Computed values

Ca2MgPAs (space group Cmc2_1) by DD-RSH-CAM => calculated min. direct gap 2.497 eV
SrPdH4 (space group Immm), +4.5% [001]/[100] shear strain by evGW0@PBEsol => calculated min. direct gap 3.239 eV
Ga7PAs5Sb (space group R3m) by HSE06 => calculated min. direct gap 0.499 eV
Mg2Cd2ZnTe5 (space group R3m) by r²SCAN => calculated min. direct gap 1.567 eV
Mg4N2Se (space group Cmcm) by DD-r²SCANH => calculated min. direct gap 2.587 eV
RbMgAgTe2 (space group I-4m2), [001] axis strained uniaxially by -0.5% by GW (G0W0 from HSE06) => calculated min. direct gap 2.869 eV
Cs2GeCl5Br (space group I4mm), [110] axis strained uniaxially by -0.8% by r²SCAN => calculated min. direct gap 2.187 eV
RbInW2O8 (space group P-3m1) by HLE17 => calculated min. direct gap 4.759 eV
Cu4SnSiS6 (space group Cm) by DD-PBE0 => calculated min. direct gap 1.223 eV; vs experiment: Cu2Sn0.5Si0.5S3 (alloy, Cc): band gap = 1.4 eV
orthorhombic zinc monoarsenide, under 4 GPa pressure by PBEsol (remark: doubtful) => calculated min. direct gap 0.803 eV
Ag3SnF7 (space group Cm), under 2 GPa pressure by HSE06 => calculated min. direct gap 2.636 eV
cubic perovskite strontium metasilicate, under 15 GPa pressure by SG4 => calculated min. direct gap 4.468 eV
ScAlN2 (space group R3m), under 16 GPa pressure by LDA => calculated min. direct gap 3.194 eV
Cd3SeTe2 (space group P-4m2) by HSE06 => calculated min. direct gap 1.353 eV
CdTiTeO6 (space group P312) by evGW0@PBEsol => calculated min. direct gap 4.835 eV
LuBiO3 (space group R-3), at 4 GPa by HSE06 => calculated min. direct gap 3.620 eV
Hf4Pt3NiGe4 (space group R3m) by HSE06 => calculated min. direct gap 1.794 eV
Ba3NBi (space group P63/mmc) by HSE06 => calculated min. direct gap 1.469 eV
Cs2NbOCl5 (space group I4mm) by PBEsol => calculated min. direct gap 2.166 eV
CsBiS2 (space group R3m) by r²SCAN => calculated min. direct gap 1.902 eV; vs experiment: CsBiS2 (β, CsSbS2 type, P21/c): band gap = 1.43 eV
InGa3NP2As (space group Pmm2), -3% isotropic strain within the (001) plane by r²SCAN (remark: doubtful: the gap is so narrow that the bands may be crossed or inverted) => calculated min. direct gap 0.160 eV
enargite-type copper thiophosphate, (001)-plane biaxial strain: +1.6%, cell clamped out of plane by B3PW91 => calculated min. direct gap 2.564 eV
CsRb2I3 (space group P-3m1) by HSE06 => calculated min. direct gap 4.794 eV
Cd4Hg2Se2TeS3 (space group C2), under 6 GPa pressure by DSH+SOC => calculated min. direct gap 1.430 eV
Sr3SeTe2 (space group P-3m1) by PBE0 => calculated min. direct gap 3.934 eV
Li4OBr2 (space group I4/mmm) by DD-RSH-CAM => calculated min. direct gap 7.565 eV
barium disilicide (BaSi2) (space group P4_332), -2% isotropic strain within the (111) plane by HISS => calculated min. direct gap 0.485 eV, strain energy 9.735 meV per atom, mean in-plane normal stress in the tension-positive convention -3.230 GPa; vs experiment: BaSi2 (Pnma): smallest direct gap = 1.39 eV (film, 500 nm, 295 K, direct absorption edge from photocurrent spectrum)
Sc2GaN3 (space group P-3m1), -0.5% isotropic strain within the (0001) plane by PBE0-1/3 => calculated min. direct gap 4.533 eV
InGa5AlSb7 (space group R3m) by r²SCAN0+SOC => calculated min. direct gap 1.257 eV
ReO3-type tungsten trioxide by HISS+SOC => calculated min. direct gap 3.239 eV; vs experiment: WO3 (P21/c): smallest direct gap = 3.5 eV (direct optical gap, photoelectrochemical)
ScTaO4 (space group I41/a) by LDA => calculated min. direct gap 4.077 eV
Al2BP2As (space group P3m1), +1% isotropic strain within the (0001) plane by B3LYP => calculated min. direct gap 2.485 eV